First-principles data

HSE predicts that the PtRu (110) surface (space group P4/nmm) (3.8 Å film) has a theoretical E_g of 0.0 eV.

GGA-PBEsol predicts that the Pd₃Ti₃Ge₂Si (10-10) surface (space group P-62m) (22.6 Å film) has a theoretical E_g of 0.0 eV.

HSEsol predicts that the BiSn₃LiTe₅ (11-20) surface (space group R3m) (6.6 Å film) has a theoretical E_g of 0.7 eV.

HISS predicts that the AlZnZr₂ (100) surface (space group I4/mmm) (10.7 Å film) has a theoretical E_g of 0.0 eV.

MS2 gives Mg2Sn2GeO8 (space group C2) a theoretical E_g of 3.0 eV.

HSE gives a film, in (110) orientation, of Ru₂WSi (about 8 Å thick (on the ordered crystal's own axes), with Co for the outermost Ru) a theoretical E_g of 0.0 eV.

HSE predicts that the GdS₂ (001) surface (space group P2₁/c) (11.6 Å film) has a theoretical E_g of 1.9 eV.

Experimentally, bulk Al2Sc (C15 (Cu2Mg type), Fd-3m) has a band gap of 0 eV (a metal, no gap). LDA predicts that the Al₂Sc (10-10) surface (space group P6₃/mmc) (9.2 Å film) has a theoretical E_g of 0.0 eV.

r²SCAN predicts that Ni₂Zr₂Sb (space group P4/mbm) has a theoretical E_g of 0.0 eV.

TASK gives the (010) surface of Ti3Ir2NiInAl2 (space group Amm2) (6.2 Å film) a theoretical E_g of 0.0 eV.

HSE gives the Cd₂BeO₃ (110) surface (space group Cmc2₁) (15.0 Å film) a theoretical E_g of 1.7 eV.

DD-RSH-CAM gives Ag₃Rb₂CsSb₂ (space group R-3m) a theoretical E_g of 2.0 eV.

PBE0 predicts that Bi₂PtRbCs (space group Cmcm) has a theoretical E_g of 1.6 eV.

PBEsol+DMFT gives VTa₂N₃ (space group R32) a theoretical E_g of 0.0 eV.

r²SCAN predicts that FeYbGe (space group C2/m) has a theoretical E_g of 0.0 eV.

GGA-PBEsol gives the CoCr₃ (001) surface (space group Cmcm) (8.0 Å film) (remark: doubtful) a theoretical E_g of 0.0 eV.

HSE gives Cu₂Si (space group P4/nmm) a theoretical E_g of 0.0 eV.

HSE predicts that CuLiNaF₆ (space group P312) has a theoretical E_g of 0.0 eV.

In the lab, bulk ThSi2 (β, P6/mmm) shows a band gap of 0 eV (a metal, no gap). r²SCAN predicts that the AlB2-type ThSi₂ (11-20) surface (12.3 Å film) has a theoretical E_g of 0.0 eV.

r2SCAN+SOC predicts that the ZnRh₂Ba (11-20) surface (space group R3m) (10.9 Å film) has a theoretical E_g of 0.0 eV.

r²SCAN gives the V₂Sc₂O₇ (010) surface (space group C2/m) (13.3 Å film) (remark: doubtful: the cells may differ in a second way, such as a distortion that only some of them made, so their differences needn't come from the stated change) a theoretical E_g of 0.2 eV.

HSEsol gives the (100) surface of KScRu2O6 (space group Imm2) (5.6 Å film) a theoretical E_g of 1.4 eV.

HSE predicts that the SnGe₄Si (100) surface (space group I-4m2) (8.2 Å film, hydrogen-capped) has a theoretical E_g of 1.5 eV.

GGA-PBEsol predicts that CdHg4S2Te3 (space group Cm) has a theoretical E_g of 0.0 eV.

HSE gives CuLa₂Si (space group R3m) a theoretical E_g of 0.0 eV.

GGA-PBEsol gives the InCu₃Se₄ (100) surface (space group I-42m) (8.4 Å film) a theoretical E_g of 0.0 eV.

HSE06+D3(BJ) predicts that a 2D sheet of TaHfSe (space group P4/nmm) (2 layers) has a theoretical E_g of 0.0 eV.

HSE predicts that InZr₃ (space group P6₃/mmc) has a theoretical E_g of 0.0 eV.

HSE gives a film, in (100) orientation, of CuRuCaSi₂ (about 8 Å thick, with Mg for the outermost Ca) a theoretical E_g of 0.0 eV.

MGGAC gives the Sn₂SiGe₃ (100) surface (space group I-4m2) (8.4 Å film, hydrogen-capped) a theoretical E_g of 1.4 eV.

In the lab, bulk ZrO2 (P21/c) shows a band gap of 5.5 eV. HSEsol predicts that the ZrO₂ (110) surface (space group Pca2₁) (3.6 Å film) has a theoretical E_g of 4.9 eV.

HSE gives the ZnTi (101) surface (space group P4/mmm) (4.5 Å film) a theoretical E_g of 0.0 eV.